Computed values

DFT-r2SCAN gives SrRuCuZn (R3m) a density of 6.232 g/cm³, a ⟨dNN⟩ of 2.605 angstrom, a lattice parameter along the a axis of 4.304 angstrom, a unit-cell edge length c of 15.82 angstrom and a mean distance between the ruthenium site and the 6 closest atoms of 2.523 angstrom.
HSE06+D3 gives HgBr (mercury(I) bromide) (I4/mmm) a density of 7.301 g/cm³, a ⟨dNN⟩ of 2.556 angstrom, a lattice parameter along the a axis of 4.761 angstrom, a unit-cell edge length c of 11.26 angstrom and a d_avg (Br site to first-shell neighbours) of 2.556 angstrom. When it is measured, the density is 7.51 g/cm³ and a = 4.65, c = 11.1 Å.
r²SCAN+rVV10 predicts that Co₂CrS₄ (I4̄2m) (remark: doubtful) has a density of 3.688 g/cm³, a ⟨dNN⟩ of 2.168 angstrom, a lattice parameter along the a axis of 5.165 angstrom, a unit-cell edge length c of 10.06 angstrom and a mean distance between the cobalt site and the 4 closest atoms of 2.208 angstrom.
r²SCAN+rVV10 predicts that TlZnI₃ (C2/m) has a density of 5.676 g/cm³, a ⟨dNN⟩ of 2.765 angstrom, a lattice parameter along the a axis of 13.20 angstrom, a b lattice parameter of 10.49 angstrom, a unit-cell edge length c of 5.502 angstrom and an interaxial angle β in the conventional cell of 90.25 °.
DFT-r2SCAN gives Ag₈In₃Sn (R3m) a density of 9.119 g/cm³ and a ⟨dNN⟩ of 2.916 angstrom.
DFT-PBEsol gives YbFe₂O₄ (R3̄m) (remark: doubtful) a density of 6.966 g/cm³ and a ⟨dNN⟩ of 1.951 angstrom.
DFT-r2SCAN gives In₃GaNSb₃ (Pm) a density of 5.963 g/cm³, a ⟨dNN⟩ of 2.430 angstrom, a lattice parameter along the a axis of 5.949 angstrom, a b lattice parameter of 4.270 angstrom, a unit-cell edge length c of 8.698 angstrom and an interaxial angle β in the conventional cell of 90.36 °.
DFT-PBEsol predicts that Hf₂TaFe₄Ge₄ (Immm) has a density of 11.14 g/cm³, a ⟨dNN⟩ of 2.448 angstrom, a lattice parameter along the a axis of 3.821 angstrom, a b lattice parameter of 6.478 angstrom, a unit-cell edge length c of 12.66 angstrom and a mean distance between the tantalum site and the 6 closest atoms of 2.698 angstrom.
DFT-PBEsol gives MnNi5Ga6 (Immm) (remark: not the ground state) a density of 8.859 g/cm³, a ⟨dNN⟩ of 2.467 angstrom, a lattice parameter along the a axis of 4.001 angstrom, a b lattice parameter of 5.933 angstrom, a unit-cell edge length c of 12.11 angstrom and a mean distance between the nickel site and the 8 closest atoms of 2.497 angstrom.
DFT-r2SCAN gives KRhBr₆ (R3̄) a density of 4.569 g/cm³, a ⟨dNN⟩ of 2.603 angstrom, a lattice parameter along the a axis of 9.406 angstrom, a unit-cell edge length c of 8.841 angstrom and a d_avg (Br site to first-shell neighbours) of 2.468 angstrom.
DFT-r2SCAN gives Ta₃W₄ (I4/mmm) a density of 18.20 g/cm³, a ⟨dNN⟩ of 2.767 angstrom, a lattice parameter along the a axis of 3.216 angstrom, a unit-cell edge length c of 22.55 angstrom and a d_avg (W site to first-shell neighbours) of 2.899 angstrom.
r²SCAN+D3(BJ) predicts that PtNb₂Te₆ (C2/m) has a density of 8.019 g/cm³, a ⟨dNN⟩ of 2.722 angstrom, a lattice parameter along the a axis of 14.28 angstrom, a b lattice parameter of 3.714 angstrom, a unit-cell edge length c of 9.244 angstrom and an interaxial angle β in the conventional cell of 104.4 °.
DFT-r2SCAN predicts that SrMgNi₄Sn₂ (R3̄m) has a density of 6.842 g/cm³, a ⟨dNN⟩ of 2.588 angstrom, a lattice parameter along the a axis of 4.289 angstrom, a unit-cell edge length c of 26.70 angstrom and a d_avg (Ni site to first-shell neighbours) of 2.733 angstrom.
DFT-PBEsol predicts that Pt₃AgRh₄ (P2/m) has a density of 15.79 g/cm³, a ⟨dNN⟩ of 2.683 angstrom, a lattice parameter along the a axis of 5.481 angstrom, a b lattice parameter of 2.727 angstrom, a unit-cell edge length c of 7.770 angstrom and an interaxial angle β in the conventional cell of 90.18 °.
DFT-r2SCAN gives IrCo₃ (C2/m) a density of 12.73 g/cm³, a ⟨dNN⟩ of 2.524 angstrom, a lattice parameter along the a axis of 8.477 angstrom, a b lattice parameter of 2.627 angstrom, a unit-cell edge length c of 4.403 angstrom and an interaxial angle β in the conventional cell of 100.9 °.
DFT-r2SCAN predicts that MnNi₆Ga (P6̄m2) has a density of 8.837 g/cm³, a ⟨dNN⟩ of 2.484 angstrom, a lattice parameter along the a axis of 5.034 angstrom, a unit-cell edge length c of 4.082 angstrom and a mean distance between the gallium site and the 12 closest atoms of 2.517 angstrom.